First-principles data

Task: estimate the PBEsol+U+D3 result for AgCu₃O₂ (110) (No. 64) (8.8 Å film) (remark: doubtful: the cells may differ in a second way, such as a distortion that only some of them made, so their differences needn't come from the stated change).
Answer: ionization potential 5.43 eV

Task: estimate the PET-OMAD-S (machine-learned potential) result for the (001) surface of FeB-type TiSi (Pnma) (12.4 Å film).
Answer: surface energy 2.49 J/m²

Task: estimate the PET-MAD-S 1.6 (machine-learned potential) result for zinc-blende AlAs (F-43m).
Answer: volume 22.9 Å3/atom
Experiment gives it a volume of 22.67 Å³/atom (diffraction).

Task: estimate the r²SCAN result for Ti₃CrN₄ (No. 12).
Answer: total magnetic moment per atom 0.17 Bohr magnetons per atom

Q: What does HSE give for ordered LiCl₀.₅I₀.₅ (No. 166)?
A: The computed largest eigenvalue gap in the neighborhood of the Fermi level is 4.402 eV and the computed energy gap between occupied and unoccupied states is 4.402 eV.

Q: What does GGA-PBEsol give for NaNO₂ (sodium nitrite) (No. 44)?
A: The volume is 13.5 Å3/atom.
Experimentally, NaNO2 (Imm2) has a volume of 13.00 Å³/atom (30 K, diffraction).

Q: What does optB88-vdW give for a sheet of ZrSnS4 (P2/m) (1 layer)?
A: The cleavage energy Ecl is 0.41 J/m².

Task: estimate the PET-OMat-S (machine-learned potential) result for V(S)× in PbSnSTe (No. 160) (28-atom cell, from the pure elements).
Answer: formation energy 1.84 eV

Q: What does PBE+D3(BJ) give for Re₃S₄Cl (No. 2)?
A: The ΔHf is -0.68 eV atom⁻¹.

Task: estimate the SCAN result for Br(S) (site 4 of 4) in ordered W₀.₂₅Mo₀.₇₅S₂ (No. 25) (1 in 16).
Answer: computed largest eigenvalue gap in the neighborhood of the Fermi level 0.611 eV and computed energy gap between occupied and unoccupied states 0.000 eV

Q: What does PBE+D3(BJ) give for zinc-blende CdS (F-43m)?
A: The computed band gap Eg is 1.28 eV.
As measured, it has a band gap of 2.46 eV (zincblende, 300 K, direct).

Task: estimate the MACE-MPA-0 (machine-learned potential) result for Bi₂O₂Te (bismuth oxytelluride) (No. 69).
Answer: highest zone-center phonon frequency of the computed cell 438.1 cm⁻¹

Q: What does WC give for Mo substituting for Nb (3-fold site) in Ta2Nb2C3 (R3m) (1 in 8) (remark: doubtful: it includes the strain energy of another functional's geometry)?
A: The ΔE_sub is 0.76 eV.

Task: estimate the SevenNet-l3i5 (machine-learned potential) result for Zn(Ca)× in Ca₂ZnN₂ (No. 139) (25-atom cell, from the pure elements).
Answer: formation energy 2.83 eV

Q: What does HSE06@PBE give for the (11-20) surface of AlGaP2 (P3m1) (5.8 Å film)?
A: The ionization potential is 6.18 eV.

Task: estimate the AM05 result for P(C) in cubic titanium monocarbide (1 in 16).
Answer: average DOS within approximately ±0.4 eV of the Fermi level 0.187 states/eV per atom

Task: estimate the PET-OMat-S (machine-learned potential) result for SrCaSi (001) (No. 62) (4.5 Å film).
Answer: surface energy 0.43 J/m²

Q: What does PW91 give for HfZrSi2 (Pmn21)?
A: The computed band gap Eg is 0.00 eV.

Task: estimate the GGA-PBEsol result for TiSi2-type titanium digermanide.
Answer: average DOS within approximately ±0.2 eV of the Fermi level 0.345 states/eV per atom

Q: What does GLLB-SC give for a 2D sheet of Bi₂Te₃ (bismuth(III) telluride) (No. 166) (1 layer)?
A: The computed band gap Eg is 1.88 eV.
Experiment gives Bi2Te3 (rhombohedral tetradymite, R-3m) a band gap of 0.14 eV (film, 10 layers, 300 K, ARPES).

Task: estimate the r²SCAN result for AlGa₂PAs₂ (No. 1).
Answer: directional harmonic mean hole mass ⟨1/mh*⟩⁻¹ 0.209 m_e

Q: What does WC give for InGaAlP₃ (No. 8)?
A: The directional harmonic mean hole mass ⟨1/mh*⟩⁻¹ is 0.240 m_e.

Task: estimate the GGA-PBE result for YSc₂N₃ (10-10) (No. 164) (8.5 Å film).
Answer: surface energy 2.85 J/m²

Task: estimate the rev-vdW-DF2 result for CrVSe₂Te₂ (No. 187).
Answer: lattice parameter a 3.362 Å and length of lattice vector c 13.30 Å

Q: What does GGA-PBEsol give for a 2D sheet of CdTeMoO₆ (No. 113) (2 layers)?
A: The computed minimum direct band gap is 2.958 eV.
Experiment gives bulk CdTeMoO6 (tetragonal, P-421m) a band gap of 3.59 eV.

Q: What does r²SCAN give for Sn(In) in ordered Sc₀.₇₅In₀.₂₅N (No. 12) (1 in 6)?
A: The ΔE_sub is 0.76 eV.

Task: estimate the PET-OMat-S (machine-learned potential) result for Hf3ZrN4 (Imm2).
Answer: ΔHf -1.77 eV atom⁻¹

Q: What does rev-vdW-DF2 give for a 2D sheet of CdFeCl₄ (No. 12) (2 layers)?
A: The mean distance to the closest neighbouring atom is 2.506 Å, the geometric thickness (center to center of the outermost atoms) is 8.700 Å and the average interlayer spacing is 5.829 Å.

Task: estimate the LDA result for CuAl₃ (No. 164).
Answer: average DOS within approximately ±0.4 eV of the Fermi level 0.313 states/eV per atom

Task: estimate the GGA-PBE result for NiAuSn₈ (010) (No. 21) (11.6 Å film).
Answer: surface energy 0.31 J/m²

Task: estimate the PBE+D3(BJ) result for Cd substituting for Zn in Sn2ZnO3 (P21/m) (1 in 4).
Answer: lattice parameter a 6.083 Å, lattice parameter b 3.990 Å, length of lattice vector c 8.446 Å, average distance from the impurity site to the 4 nearest atoms 2.326 Å and volumetric strain based on volume per atom -1.813 %

Q: What does TPSS give for V(C)× (site 2 of 3) in Ge₂PbC₃ (No. 156) (24-atom cell, from the pure elements) (remark: doubtful: it includes the strain energy of another functional's geometry)?
A: The formation energy is -3.04 eV.